First-principles data

PBEsol0 gives tetragonal BaTiO3 (biaxially strained by -0.8% in the (110) plane) a theoretical smallest direct gap of 4.221 eV. When unstrained BaTiO3 (tetragonal, P4mm) is measured, the smallest direct gap is 3.05 eV (single crystal, 298 K, from k^2 extrapolation, optical absorption edge).
r2SCAN+D3(BJ) predicts that Ga4TeSeS2 (space group P3m1) has a theoretical smallest direct gap of 0.725 eV.
HSEsol predicts that ZrHf3O8 (space group C222) has a theoretical smallest direct gap of 5.811 eV.
HSE gives Cd2TiSnO6 (space group R3) a theoretical smallest direct gap of 3.941 eV.
HSE06@PBE gives In2GaP3 (space group Imm2) (-0.8% uniaxial strain along [001]) a theoretical smallest direct gap of 1.577 eV.
PBE+D3(BJ) predicts that W4Se7Te (space group P3m1) ((0001) in-plane biaxial strain of +2%, no out-of-plane cell relaxation) has a theoretical smallest direct gap of 0.933 eV.
HSE06@PBE predicts that a sheet of In6TeS2Se3 (+2.4% biaxial strain in its plane) has a theoretical smallest direct gap of 1.765 eV.
HSE predicts that NaYF4 (space group R-3m) (uniaxially strained by +1.5% along [0001]) has a theoretical smallest direct gap of 8.809 eV.
GW (G0W0@PBE) predicts that HgTiO2Cl2 (space group Pmm2) has a theoretical smallest direct gap of 2.924 eV.
PBE0@PBE gives BaSrZr2O6 (space group Amm2) (uniaxially strained by -0.75% along [010]) a theoretical smallest direct gap of 6.103 eV.
GFN1-xTB (tight binding) gives TiO2 (space group P3121) (uniaxially strained by +0.5% along [11-20]) a theoretical smallest direct gap of 3.196 eV. In experiments on unstrained TiO2 (anatase, I41/amd), the smallest direct gap is 3.5 eV.
MS2 predicts that α-V2O5 ((001) in-plane biaxial strain of -3.6%, no out-of-plane cell relaxation) has a theoretical smallest direct gap of 2.270 eV. Experimentally, unstrained V2O5 (Pmmn) has a smallest direct gap of 2.3 eV (powder, diffuse reflectance).
PBE0@PBE gives Si3N4 (space group I-43d) (constrained to the Ge3N4 lattice) a theoretical smallest direct gap of 4.716 eV. In experiments on unstrained Si3N4 (cubic spinel, Fd-3m), the band gap is 4.8 eV (powder, soft X-ray absorption and emission spectroscopy).
PBE0@PBE gives ZrSi2O6 (space group C222) (under 1.5 GPa) a theoretical smallest direct gap of 7.814 eV.
HSE06@PBE predicts that CdZn2O3 (space group Cm) has a theoretical smallest direct gap of 1.745 eV.
PW91 predicts that LiZnP (space group F-43m) (uniaxially strained by -0.5% along [001]) has a theoretical smallest direct gap of 1.731 eV.
GGA-PBE predicts that Sc2AlGaO6 (space group R3) (constrained to the In2AlGaO6 lattice) has a theoretical smallest direct gap of 3.547 eV.
HSE06@PBE gives SnSi3C4 (space group P-43m) (under 12 GPa) a theoretical smallest direct gap of 2.592 eV.
HSE06@PBE predicts that BaSrHfZrO6 (space group P2/m) (under 2 GPa) has a theoretical smallest direct gap of 5.404 eV.
GGA-PBE predicts that Mg2Cd3ZnTe6 (space group C222) (uniaxially strained by +0.5% along [100]) has a theoretical smallest direct gap of 1.165 eV.
revPBE gives Sc5Al2N7 (space group C2/m) a theoretical smallest direct gap of 1.336 eV.
GGA-PBE predicts that YSc4N5 (space group I4/m) (remark: doubtful: the gap is so narrow that the bands may be crossed or inverted) has a theoretical smallest direct gap of 0.581 eV.
GGA-PBE predicts that Tl2Te5 (space group I4/m) has a theoretical smallest direct gap of 0.301 eV.
HSE predicts that CsO3Cl (space group R3m) has a theoretical smallest direct gap of 7.094 eV.
mBJ predicts that SnGeSi4O12 (space group C2) (biaxially strained by +2% in the (001) plane) has a theoretical smallest direct gap of 5.736 eV.
GW (G0W0@PBE) gives KNaH2Te2 (space group Pm) a theoretical smallest direct gap of 3.755 eV.
DFT-LDA gives Ge2Y2Te5 (space group P-3m1) a theoretical smallest direct gap of 0.940 eV.
GW (G0W0@PBE) predicts that Ga4TeSe2S (space group P3m1) has a theoretical smallest direct gap of 1.335 eV.
r²SCAN gives In4B2As3Sb3 (space group C2) a theoretical smallest direct gap of 0.284 eV.
HSEsol gives a sheet of BAs a theoretical smallest direct gap of 1.185 eV.
GW (G0W0@LDA) predicts that InGaAlP3 (space group P3m1) (+2.4% shear strain between [1-100] and [0001]) has a theoretical smallest direct gap of 1.603 eV.
PBE0 predicts that Cd2SeTe (space group P3m1) has a theoretical smallest direct gap of 1.780 eV.